First-principles data

| formula | space group | case | functional | result | measured |
|---|---|---|---|---|---|
| Pb2TiSnO6 | I4/m, #87 | - | DFT (PBE) | calculated band gap 2.17 eV | - |
| cubic CsHgCl3 | - | -1.5% uniaxial strain along [110] | DFT (PBE) | calculated band gap 0.00 eV | - |
| K2AgCl3 | P-3m1, #164 | - | GW (G0W0 from LDA) | calculated smallest direct gap 4.982 eV | - |
| WPt6Al6 | Cm | -3% biaxial strain in the (001) plane | PET-OMat-S (machine-learned potential) | energy relative to the unstrained cell 12.23 meV/atom; mean in-plane stress, positive in tension -0.222 GPa | - |
| delafossite-type copper tantalum nitride | - | +1.2% biaxial strain in the (0001) plane | DFT (PBEsol) | volume 12.5 Å³/atom | unstrained CuTaN2 (R-3m): volume 12.38 Å³/atom (293 K, diffraction) |
| Hf4Ti3N7 | C2/m, #12 | - | DFT (r2SCAN) | calculated band gap 0.00 eV | - |
| elemental selenium | P3_121, #152 | - | DFT (PBE) | calculated band gap 0.45 eV | band gap 1.77 eV (hexagonal) |
| bismuth orthoniobate | I-4m2, #119 | at 15 GPa | DFT (PBE) | lattice constant a 3.922 Å; lattice constant c 11.49 Å; density 6.875 g/cm³; mean distance to the nearest neighbour 2.002 Å; shortest distance from O to its first shell of neighbours 1.962 Å; longest distance from O to its first shell of neighbours 2.162 Å | BiNbO4 (phase not stated) at ambient pressure: density 7.297 g/cm³ (from XRD lattice parameters) |